r2SCAN run on La2O2Se (lanthanum oxyselenide) in P-3m1 finished: volume = 21 Å³ per atom [measured: volume = 20.44 Å³/atom (diffraction)]
PET-OMat-S (machine-learned potential) run on high-temperature hexagonal cesium copper trichloride finished: volume = 28 Å³ per atom [measured: CsCuCl3 (P6122): volume = 26.94 Å³/atom (diffraction)]